Computed values

Fe2RuNi in P2/m; SevenNet-l3i5 (machine-learned potential); G$_{H}$ 61.90 GPa; VRH-averaged elastic modulus E 171.1 GPa; Poisson's ratio (Hill) 0.382; polycrystalline longitudinal sound velocity 5.886 km s⁻¹; transverse acoustic velocity v$_{T}$ in polycrystalline form 2.569 km s⁻¹; Debye temperature (elastic) 377.1 K
Pd$_{5}$PtFeMn in Pmmm, no. 47, on the lattice of MnFePtNi5; PBE (remark: doubtful); magnetic moment per atom 0.53 μB per atom
Sn$_{3}$GeSi$_{2}$N$_{8}$ in Pm, no. 6, +1.5% biaxial strain in the (100) plane, other dimensions held; r2SCAN; energy difference ΔE with respect to the unstrained lattice 6.178 meV atom⁻¹; ⟨σ$_{∥}$⟩ (tension positive) 5.105 GPa
TaKS$_{3}$ in R3m, no. 160; r2SCAN; conduction-band effective mass 0.47 m₀
MoCdLa$_{2}$O$_{6}$ in R-3, no. 148; PBE; magnetic moment per atom 0.20 μB per atom
InGa2P3 in P3m1, at 8 GPa; PBE; cell parameter a 3.871 Å; c 9.549 Å; ρ 4.653 g/cm^3; mean nearest-neighbor separation 2.340 Å; average distance from the Ga site to its 4 nearest neighbors 2.340 Å
double perovskite MoCaBa$_{2}$O$_{6}$, +3% biaxial strain in the (001) plane; PBE; cell volume per atom 15.8 Å3/atom [measured: unstrained MoCaBa2O6 (Fm-3m): volume = 14.71 Å³/atom (diffraction)]
Pt5NiSi3 in Amm2; r2SCAN; density of electronic states g(E) within roughly 0.2 eV on either side of the Fermi level 0.203 states/eV per atom